Computed values

[MACE-MPA-0 (machine-learned potential)] SiO₂ in Pna2₁, No. 33, +0.8% [001] uniaxial strain: V/N = 15.8 Å³ per atom [experiment: unstrained SiO2 (P3221): volume 12.54 Å³/atom (diffraction)]
[PET-OMat-S (machine-learned potential)] InCsCl₄ in P4₂/nmc, No. 137: V/N = 41.5 Å³ per atom
[SevenNet-l3i5 (machine-learned potential)] cubic CsO₄Cl: V/N = 22.0 Å³ per atom [experiment: volume 21.01 Å³/atom (diffraction)]
[PBE+D3(BJ)] Ga₄Se₃Te₃ in P2/m, No. 10: V/N = 24.1 Å³ per atom
[PBE] Ti₂O₃ in R-3m, No. 166: V/N = 23.5 Å³ per atom [experiment: Ti2O3 (R-3c): volume 10.44 Å³/atom (diffraction)]
[PBE+D3(BJ)] alpha-berlinite AlPO₄: V/N = 12.6 Å³ per atom [experiment: volume 12.88 Å³/atom (298 K, diffraction)]
[LDA] Mo₃W₃B₂P₂ in Amm2, No. 38, (001)-plane biaxial strain: +2%: V/N = 12.7 Å³ per atom
[LDA] Ge: V/N = 21.9 Å³ per atom [experiment: volume 22.63 Å³/atom (298 K, diffraction)]
[MACE-MPA-0 (machine-learned potential)] LaCrTeO6 in P312: V/N = 13.8 Å³ per atom
[PBEsol] TiHfN₂F₂ in P-4m2, No. 115: V/N = 10.5 Å³ per atom
[PBEsol] Co₆WTa in P-6m2, No. 187, (11-20)-plane biaxial strain: -2.4%: V/N = 11.0 Å³ per atom
[SevenNet-0+D3(BJ) (machine-learned potential)] Ga₈Te₃Se₃S₂ in Cm, No. 8, +1.5% [010] uniaxial strain: V/N = 26.1 Å³ per atom
[PET-OMAD-S (machine-learned potential)] CaPb2AsBi in P3m1: V/N = 31.4 Å³ per atom
[MACE-MPA-0 (machine-learned potential)] Mn₂BaP₂ in I4/mmm, No. 139: V/N = 18.6 Å³ per atom
[r²SCAN] Hg₂SSe in P-4m2, No. 115, +0.5% [001] uniaxial strain: V/N = 27.9 Å³ per atom
[PBE] Ba2ScTaO6 in Pmm2, +1.5% uniaxial strain along [100]: V/N = 14.5 Å³ per atom
[PET-OMat-S (machine-learned potential)] Sn₂Au₃Co₃ in R-3m, No. 166 (remark: doubtful: it relaxed to a cell whose proportions differ from the given one's by over 8%): V/N = 17.7 Å³ per atom
[rigid-ion Morse (force field)] tetragonal TiCaO₃ in I4/mcm, No. 140, (001)-plane biaxial strain: +1.2%: V/N = 11.4 Å³ per atom [experiment: unstrained TiCaO3 (I4/mcm): volume 11.76 Å³/atom (298 K, diffraction)]
[PBE] WN in P6₃/mmc, No. 194: V/N = 10.3 Å³ per atom [experiment: WN (P-6m2): volume 10.23 Å³/atom (diffraction)]
[PBEsol] ScBiAl2O6 in R3: V/N = 10.3 Å³ per atom
[PBEsol] chalcopyrite BeSnAs2 in I-42d, +1% uniaxial strain along [110]: V/N = 22.0 Å³ per atom
[PBE] CaCu5-type Co₅La in P6/mmm, No. 191: V/N = 14.5 Å³ per atom [experiment: volume 14.96 Å³/atom (diffraction)]
[rev-vdW-DF2] GeO in Cmce, No. 64: V/N = 15.1 Å³ per atom
[PBEsol] K₃Sb₂Cl₉ in P321, No. 150, (0001)-plane biaxial strain: +1.5%: V/N = 32.6 Å³ per atom